Computed values

Calculations on ThTe3 [#63] with rev-vdW-DF2 yield a volume of 32 Å³/atom.

Calculations on CaGe2 [I41/amd] with r²SCAN yield a volume of 23 Å³/atom.

Calculations on PbBrCl3 [P-1] with r²SCAN+rVV10 yield a volume of 28 Å³/atom.

Calculations on Al2Mg [#139] with r²SCAN yield a density of 2.42 g/cm³, an energy above competing phases of 40 meV/atom, a cohesive energy of 2.94 eV/atom and a states at Fermi level of 0.39 per eV per atom.

Calculations on CuHfSiAs [#129] with phonons alone in r²SCAN, at 300 K yield a mean free path of electrons at 300 K in r2SCAN of 19.1 nm.

Calculations on PtSO4 [#15] with r²SCAN yield a density of 5.65 g/cm³, an energy above competing phases of 25 meV/atom and a cohesive energy of 4.29 eV/atom.

Calculations on scheelite-type YAsO4 with a calculation of effective masses (r²SCAN on HSE06's structure, without spin-orbit coupling) yield a hole mass in the lightest direction of 2.96 mₑ, a hole mass in the heaviest direction of 8.01 mₑ, a holes' distance to the next band at their edge of 0.00 eV, an electrons' least distance to the next band, among the states near their edge of 1.23 eV, a holes' least distance to the next band, among the states near their edge of 0.00 eV and a distance from the electrons' edge to the other spin's of 0.00 eV.

With r²SCAN+D4, we obtain for AgHF2 [#123] a holes' least distance to the next band, among the states near their edge of 0.00 eV, a hole mass in the lightest direction of 1.86 mₑ, a hole mass in the heaviest direction of 26.34 mₑ and a holes' distance to the next band at their edge of 0.23 eV.

With r²SCAN, we obtain for ThPb2O4 [#164] an electron effective mass of 0.53 m_e.

Calculations on LiInI [P-1] with r²SCAN yield a calculated band gap of 0.0 eV.

With r²SCAN+rVV10, we obtain for RuBa3N3 [#176] a magnetic moment of 0.0 μB/atom.

With r²SCAN+rVV10, we obtain for NbKB2O6 [#31] a lowest optical vibration of 9 cm⁻¹, a highest vibration at Γ, with the longitudinal shift of 1530 cm⁻¹, a total width of the hyperbolic ranges of 741 cm⁻¹ and a lowest polar vibration of 68 cm⁻¹.

With LDA, we obtain for SnPdNb6 [#200] a formation energy of -0.2 eV/atom.

Calculations on Li3AgBr4 [Pm-3m] with r²SCAN+rVV10 yield a magnetic moment of 0.0 μB/atom.

With r²SCAN, we obtain for OsWB4 [#187] a formation energy of -0.3 eV/atom.

Calculations on Ti2RbO2F5 [#47] with r²SCAN yield a formation energy of -3.4 eV/atom.

With r²SCAN, we obtain for InO(OH) [Pmn21] a calculated band gap of 2.5 eV. Measurements on it find an optical gap of 3.7 eV (at an unstated temperature, by diffuse reflectance, on a powder).

Calculations on RaBa3N [Cmcm] with r²SCAN yield a formation energy of -0.3 eV/atom.

With r²SCAN, we obtain for K2NaCu3P2 [R-3m] a magnetic moment of 0.0 μB/atom.

Calculations on Pt2KAs2 [#12] with r²SCAN+rVV10 yield a formation energy of -0.5 eV/atom.

Calculations on TaHg4Cl6 [#63] with r²SCAN+rVV10 yield a ratio of the second-greatest to the greatest of the three principal plasma energies of 0.33.

Calculations on half-Heusler SnPtTh with HSE yield a calculated least direct gap of 1.24 eV.

Calculations on Sn2CdMgP4 [#82] with r²SCAN+rVV10 with independent particles and r²SCAN+rVV10's gap, at long wavelengths yield a long-wave birefringence by independent particles of 0.020 and a long-wave refractive index by independent particles of 3.11.

Calculations on Sc5S6 [#12] with r²SCAN yield a phonon-limited resistivity at 300 K along the best direction in r2SCAN of 24.34 μΩ cm, a ratio of the highest to the lowest resistivity by direction in r2SCAN of 1.45, a phonon-limited resistivity at 77 K by Ziman's formula in r2SCAN of 3.14 μΩ cm, a rise of the phonon-limited resistivity with temperature at 300 K in r2SCAN of 0.387 % per K, a Drude lifetime of the electrons at 300 K in r2SCAN of 9.3 fs and a plasma energy in r2SCAN of 4.23 eV.

Calculations on BiZr6Sb [#200] with isotropic Eliashberg theory in PBEsol yield a superconducting temperature by isotropic Eliashberg theory of 12.0 K.

With a thermal average over PBEsol's bands (fitted to HSE06's), we obtain for BeO [Pbam] (carriers: holes) a holes' conductivity mass on HSE06's bands of 1.369 mₑ.

Calculations on ScO(OH)·H2O [#4] with r²SCAN yield a formation energy of -2.0 eV/atom. Measurements on Sc(OH)3 (Im-3) find a formation enthalpy of -1363.6 kJ/mol (298 K).

Calculations on InMg2CsF6 [#225] with HSE yield a calculated band gap of 5.0 eV.

Calculations on HfNa2F6 [#162] with r²SCAN, of the electrons alone, at long wavelengths yield a refractive index of 1.416 and a birefringence of 0.005.

With HSE, we obtain for CsNb2O5(OH) [Cc] a calculated least direct gap of 4.83 eV.

With rev-vdW-DF2, we obtain for Ga2AsSeI [#31] a magnetic moment of 0.0 μB/atom.

Calculations on GaMgEr [#189] with r²SCAN yield a density of 6.65 g/cm³, an energy above competing phases of -46 meV/atom and a states at Fermi level of 0.11 per eV per atom.